Calculated properties

T2-MgAl2C2 (P-3m1) by r2SCAN+rVV10 → net magnetic moment μ 0.00 Bohr magnetons per atom
CuInSnTe4 (I-4) by r2SCAN+rVV10 → average volume per atom 32.6 A^3/atom
Ag3In (P63/mmc) by phonons alone in r2SCAN, at 300 K → mean free path of conduction electrons at 300 K with the r2SCAN meta-GGA 15.7 nm
triclinic RbHTeO₃ (P1) by r2SCAN, static, by perturbation theory → static powder SHG coefficient 4.15 pm/V, maximum static nonlinear optical coefficient d over all directions for parallel polarisations 9.63 pm/V
rhombohedral Li₅Al₆H₄ (R3̄m) by r2SCAN+rVV10 → spin polarization of the current (negative for minority spin) 0.0 %, root-mean-square Fermi speed ⟨v_F²⟩^(1/2) 9.43 10⁵ m/s, min. plasma freq. over all directions 0.53 eV, resistivity–mean free path product 15.5 10⁻¹⁶ Ω m², product of bulk resistivity and mean free path along the most favourable axis 10.4 10⁻¹⁶ Ω m², product of bulk resistivity and mean free path along the least favourable axis 892.1 10⁻¹⁶ Ω m²
HgWO4 (P2/c) by HSE06 → calculated minimum direct band gap 3.69 eV
Zn8I2O15 (P-31m) by r²SCAN → calculated minimum direct band gap 0.97 eV
CsAuO2 (Cmcm) by r2SCAN+rVV10 → net magnetic moment μ 0.00 Bohr magnetons per atom
tetragonal YSb₂O₄I (P4/mmm) by r²SCAN → ΔH_f -2.06 eV per atom
cubic ScZr₃Cd₄ (Im3̄m) by r²SCAN → spin polarization of the current (negative for minority spin) -39 %, min. plasma freq. over all directions 2.76 eV, plasma frequency maximized over polarization directions 2.76 eV, resistivity–mean free path product 25.1 10⁻¹⁶ Ω m², product of bulk resistivity and mean free path along the most favourable axis 25.1 10⁻¹⁶ Ω m², product of bulk resistivity and mean free path along the least favourable axis 25.1 10⁻¹⁶ Ω m²
tetragonal ordered Ba₀.₅Ca₀.₅Ni₂P₂ (P4/mmm) by r²SCAN → width of the photon-energy interval showing hyperbolic behaviour 0.00 eV, CIE 1976 a,b chroma 12, L* 69, a* (+ red, − green) -11, b* (yellowness/blueness) 4, minimum plasma energy over polarizations 2.36 eV
GeOsSe (P21/c) by r2SCAN+rVV10 → density 10.93 g cm⁻³, E_compound − E_competing phases 18 meV per atom, cohesive energy per atom 5.28 eV per atom
cubic Ba₂GaTaO₆ (Fm3̄m) by r²SCAN → calculated minimum direct band gap 4.46 eV
trigonal GaAsCl (P3̄m1) by r2SCAN+rVV10 → electron DOS mass 0.48 m_e, electron effective mass in the lightest direction 0.11 m_e, energy separation to the next conduction band at the CBM 1.01 eV, density of states effective mass of holes m_dh 1.61 m_e, hole effective mass in the lightest direction 0.43 m_e, effective hole mass m_h* along the direction of largest mass 14.96 m_e
Ba5In5Bi (P-6m2) by PBE → density 5.97 g cm⁻³, E_compound − E_competing phases 34 meV per atom, cohesive energy per atom 2.69 eV per atom, total density of states (TDOS) at E_F 0.31 per eV per atom
monoclinic ordered Zr₀.₅Ti₀.₅O₂ (Pc) by HSE06 → calculated energy gap 4.58 eV [expt.: Zr0.5Ti0.5O2 (alloy, Pbcn): band gap = 3.65 eV (diffuse reflectance at room temperature)]